Calculated properties

Ca2Ba2P2O [I4/mmm] by HSE => calculated direct band gap 1.14 eV
Hf2Ni [I4/mcm], (332) surface, no spin by r²SCAN => γ_surf 2.10 J/m²
In3Sc7N2 [I4/mmm], temperature: 300, mass of: In, mass: 45.0 by Boltzmann equation in the hybrid HSE06, with In's mass set to 45 (remark: without scattering by electrons; metallic, and in good metals electrons carry most of the heat; the lattice part leaves out scattering by electrons, so may be too high) => lattice thermal conductivity along the b axis at 300 K from the Boltzmann transport equation in HSE06 with the atomic mass of one element changed 17.23 W/(m·K), lattice thermal conductivity along the c axis at 300 K (BTE, HSE06) with the atomic mass of one element altered 4.23 W/(m·K)
Cu8As [I4/mmm] by r2SCAN+rVV10 => formation energy per atom 0.02 eV per atom
ZrY4N5(001) slab [I4/m] by r²SCAN => work function Φ 1.80 eV
AlHg2AgTe4 [I-42m] by r²SCAN => volume 33.0 Å³ per atom
Pd7Np [Fm-3m] by r²SCAN => density 12.64 g/cc, decomposition energy ΔEd (compound minus competing phases) 15 meV atom⁻¹, cohesive energy (E_coh) 4.54 eV per atom, D(EF) 0.31 per eV per atom
BiTlP2Se6 [P21/c] by a photodiode's simulation (drift-diffusion, with HSE06's gap and AMSET on r2SCAN's bands) => photodetector bandwidth 0.08 GHz, η × f_3dB 0.08 GHz, saturation current density J_sat 8.2 A/cm², QE (λ = 355 nm) 100 %
cobalt sulfarsenide [Pmn21] by r²SCAN => volume 14.7 Å³ per atom [lab value: CoAsS (Pca21): volume 14.51 Å³/atom (diffraction)]
Cd3SeS2 [Fdd2], temperature: 300, mass of: Se, mass: 127.6 by Boltzmann equation in r2SCAN+rVV10, with Se's mass set to 127.6 => 4-phonon to total scattering rate ratio τ_4ph⁻¹/τ_tot⁻¹ for heat-carrying modes with one element's mass rescaled (phonon BTE, r2SCAN, 300 K) 22.4 %, phonon mean free path at 50% cumulative lattice thermal conductivity at 300 K (BTE, r2SCAN, one element's mass changed) 101.5 nm, r2SCAN phonon thermal conductivity in the a direction at 300 K from Boltzmann transport theory with one element's mass artificially altered 3.13 W/(m·K), κL along b at 300 K (r2SCAN, phonon BTE, modified mass for one element) 3.02 W/(m·K), lattice thermal conductivity along the c axis at 300 K (BTE, r2SCAN, one element's mass modified) 3.31 W/(m·K)
SrLaO4 [Cm] by r²SCAN => density 4.85 g/cc, decomposition energy ΔEd (compound minus competing phases) 90 meV atom⁻¹, cohesive energy (E_coh) 5.38 eV per atom
TaIrO4 [I41md] by HSE => volume 11.3 Å³ per atom
t-zirconium dioxide by HSE => calculated bandgap energy 5.71 eV [lab value: band gap 5.8 eV (tetragonal)]
InV5C2(013) slab [Immm] by r²SCAN => work function Φ 3.88 eV
α-copper(I) tetrachloroaluminate by HSE => calculated bandgap energy 4.56 eV [lab value: optical gap 4.39 eV (powder, diffuse reflectance)]
Y6CoBi2 [Imm2] by r2SCAN+rVV10 => intermediate-to-maximum principal plasma frequency ratio 0.90, solar absorptivity of a planar surface 53 %, visible light transmission (VLT) at 10 nm film thickness 36 %, plasmonic figure of merit −ε′/ε″ at 633 nm 0.00, spectral reflectance at 633 nm 45 %, polarised reflectance contrast ΔR at 633 nm 2 points
PZT 50/50 [P4mm] by PBE0 => calculated bandgap energy 4.14 eV
Bi6O8S [R-3] by r²SCAN => total magnetic moment per atom 0.00 μB per atom
CuRbO2 [Cmcm] by Boltzmann equation in r2SCAN+U => proportion of κ_lat due to intermode phonon tunnelling at 300 K (Boltzmann transport, r²SCAN+U) 4.20 %, r2SCAN+U Boltzmann-transport phonon thermal conductivity anisotropy factor (highest/lowest direction) at T = 300 K 7.81, lattice thermal conductivity along the least conductive direction at 300 K (BTE, r2SCAN+U) 1.60 W/(m·K), r2SCAN+U BTE mode-averaged phonon linewidth normalized by frequency at 300 K 3.16 %, directionally averaged κL at 300 K (BTE, r2SCAN+U) 5.44 W/(m·K)
CuRh4Sc3 [P4/mmm] by r²SCAN => volume 15.4 Å³ per atom
SrZn [Pnma] by r2SCAN+rVV10 (remark: the magnetic order is undecided) => largest local moment 0.02 μB, magnetization 0.02 T, unsigned degree of spin polarisation at EF 4 %
ZnCd2Hg2Se5 [C2], temperature: 300 by Boltzmann equation in r2SCAN+rVV10 => direction-averaged lattice thermal conductivity κL at 300 K from dispersion-corrected r2SCAN 0.663 W/(m·K), lowest principal lattice thermal conductivity at 300 K from the phonon Boltzmann equation with r2SCAN force constants 0.60 W/(m·K), ratio of maximum to minimum directional lattice thermal conductivity at 300 K from the Boltzmann transport equation with the r2SCAN functional 1.21, mean relative phonon linewidth at 300 K (BTE, r2SCAN) 5.27 %, r2SCAN BTE coherent share of κ_lat at 300 K 18.37 %
ilmenite-type manganese metagermanate [R-3], temperature: 300 by HSE => 4-phonon scattering normalised by total scattering for heat-transporting modes at 300 K (phonon Boltzmann equation, HSE06 hybrid DFT) 6.7 %, Λ50 at 300 K (phonon BTE, HSE06) 51.2 nm
ZnMg2N2 [I4/mmm] by HSE => calculated direct band gap 1.43 eV
V6Au11O26 [P-1] by r2SCAN+U => volume 14.6 Å³ per atom
Bi8Zn3La4 [I-42m] by r²SCAN => calculated bandgap energy 0.00 eV
magnesium aluminate spinel [Fd-3m], temperature: 300, grain: 20, mass of: Mg, mass: 109.8 by Boltzmann equation in r2SCAN, with Mg's mass set to 109.8 => orientationally averaged lattice thermal conductivity κ_lat with boundary scattering in 20 nm grains and the mass of one element changed (r²SCAN-BTE, T = 300 K) 8.08 W/(m·K)
BaPtGe3 [I4mm] by r²SCAN => intermediate-to-maximum principal plasma frequency ratio 1, solar absorptivity of a planar surface 43 %, visible light transmission (VLT) at 10 nm film thickness 26 %, plasmonic figure of merit −ε′/ε″ at 633 nm 0.00, spectral reflectance at 633 nm 50 %, polarised reflectance contrast ΔR at 633 nm 3 points
Sr5Li6(081) slab [Cmmm] by GGA-PBEsol => γ_surf 0.41 J/m²
GaIn3Sb4 [P-43m], temperature: 300 by HSE (remark: k-mesh untested) => highest principal lattice thermal conductivity at 300 K from the Peierls–Boltzmann equation with the HSE06 hybrid functional 13.55 W/(m·K), mean phonon thermal conductivity κph at 300 K for isotopically pure material (Boltzmann transport, HSE06) 13.63 W/(m·K), a-axis lattice thermal conductivity at 300 K (BTE, HSE06) 13.55 W/(m·K), phononic thermal conductivity κph parallel to the crystallographic b axis at 300 K from the BTE at the HSE06 level 13.55 W/(m·K), lattice thermal cond. κ_latt ∥ c (T = 300 K, HSE06, Boltzmann eq.) 13.55 W/(m·K)
CuTaS3 [Pnma] by r²SCAN => volume 19.9 Å³ per atom [lab value: volume 19.80 Å³/atom (diffraction)]
AuWTi(001) slab [P4/nmm] by r²SCAN => γ_surf 1.58 J/m²